Simulation summary

- Zn3Ni4Fe in No. 123, +2% biaxial strain parallel to (001): PBEsol unit-cell edge length a 2.653 Å, c-axis lattice parameter 12.98 Å, density ρ 8.841 g/cm^3, nearest-neighbor distance averaged over all atoms 2.472 Å, shortest Ni–X distance (X in the first shell) 2.450 Å, first-shell Ni bond distance (max.) 2.653 Å
- Cu2La3Ge4 in No. 12, uniaxially strained by +2.4% along [100], zero transverse strain: r2SCAN near-Fermi-level density of states (DOS, window half-width ≈ 0.2 eV) 0.430 states/eV per atom, E(ε) − E(0) 5.130 meV atom⁻¹, uniaxial stress σ (positive in tension) 3.207 GPa
- NiPt7 in No. 225, ferromagnetically ordered: PBEsol V/N 14.6 Å^3/atom
- CaSeO4 in I41/a: AM05 hole effective mass (harmonic mean over directions) 6.441 m0
- NaCl-type cerium nitride: MACE-MPA-0 (machine-learned potential) V/N 16.1 Å^3/atom [experimental value: volume 15.73 Å³/atom (diffraction)]
- TaW2TiC4 in No. 10: r2SCAN formation energy -0.41 eV atom⁻¹
- CsPCl6 in F-43m: SCAN (remark: doubtful) hole effective mass (harmonic mean over directions) 2.717 m0
- aluminum antimonide in No. 63: r2SCAN-L (remark: doubtful: it relaxed to a cell whose proportions differ from the given one's by over 8%) near-Fermi-level density of states (DOS, window half-width ≈ 0.2 eV) 0.404 states/eV per atom, mean magnitude of the group velocity on the Fermi surface 7.088 10⁵ m/s, total energy with respect to the Cm structure -147.7 meV atom⁻¹
- MnPrSi in No. 129: PBEsol density ρ 6.887 g/cm^3, nearest-neighbor distance averaged over all atoms 2.570 Å, unit-cell edge length a 3.926 Å, c-axis lattice parameter 7.004 Å, ⟨d⟩ from the Mn site to its 4 NNs 2.375 Å [experimental value: a = 4.124 Å]
- Ag3Pt4Ir in No. 156, +0.5% biaxial strain parallel to (0001): r2SCAN (remark: doubtful) maximum site-projected spin moment 0.623 Bohr magnetons
- PdAu2In6 in C2/c: PET-OMat-S (machine-learned potential) isotropic aggregate V_S 1.603 km s⁻¹, Debye temperature from elastic constants 185.4 K
- Sn8AuAg in No. 21: BEEF-vdW formation energy 0.01 eV atom⁻¹
- Al2Ga5InP2As6 in No. 42, -1.5% biaxial strain parallel to (001): PBEsol hole effective mass (harmonic mean over directions) 0.139 m0, E(ε) − E(0) 3.817 meV atom⁻¹, average in-plane stress (tensile positive) -1.758 GPa
- Fe2O3 in Ia-3: LAK (remark: doubtful: it includes the strain energy of another functional's geometry) formation energy -1.77 eV atom⁻¹ [experimental value: Fe2O3 (R-3c): formation enthalpy -824.2 kJ/mol]
- PdIr in No. 141: LDA V/N 14.0 Å^3/atom
- PtLaSbO6 in No. 149: SevenNet-l3i5 (machine-learned potential) formation energy -1.77 eV atom⁻¹
- ZnHgSe2 in No. 26: r2SCAN electron effective mass 0.05 m0
- GaZnTiMg in No. 47: HSE06 theoretical band-gap energy 0.00 eV
- Cu2NiIr in No. 12, -1% biaxial strain parallel to (100): HSE06 V/N 12.0 Å^3/atom
- C9H14F6N2O4 in No. 4: Hartree-Fock theoretical band-gap energy 15.35 eV
- CrWSi4C6 in No. 156, +2.4% (0001) biaxial strain, out-of-plane dimension fixed: PBEsol (remark: doubtful) E(ε) − E(0) 20.15 meV atom⁻¹
- IrSeF in No. 156: LDA (remark: doubtful) electron effective mass 0.76 m0
- Mg4Hg2SeTe5 in No. 156: PET-OMAD-S+D3(BJ) (machine-learned potential) (remark: without LO-TO splitting) highest-frequency Γ mode without LO–TO splitting 302 cm^-1
- YAuPb in P63/mmc, on the lattice of YCuPb: HSE06 near-Fermi-level density of states (DOS, window half-width ≈ 0.2 eV) 0.308 states/eV per atom
- Ni4PdCoPt2Si4 in No. 38: PET-OMat-S (machine-learned potential) bulk modulus K 201 GPa
- Ti6SnBi2 in P-62m: PET-OMat-S (machine-learned potential) V/N 20.0 Å^3/atom
- Mn2HfSb2 in No. 139: r2SCAN formation energy -0.04 eV atom⁻¹
- TiNb2Ru4Al in R-3m, +1% biaxial strain in the (0001) plane: SevenNet-0 (machine-learned potential) E(ε) − E(0) 1.746 meV atom⁻¹, average in-plane stress (tensile positive) 1.810 GPa
- Cd2AgCu3Si2Se8 in No. 5: OFR2 electron effective mass 0.08 m0
- Mn4Sc2SiGeC2 in No. 38, sheared by +6.75% between the [100] and [001] axes: LDA magnetic moment 0.55 Bohr magnetons per atom
- C14H14B2N2O12Pt in No. 2: DSH theoretical band-gap energy 5.40 eV
- RhCo4 in No. 87, under 8 GPa: LDA near-Fermi-level density of states (DOS, window half-width ≈ 0.2 eV) 1.829 states/eV per atom, spin polarization ratio near the Fermi energy 2.18 %, maximum site-projected spin moment 1.335 Bohr magnetons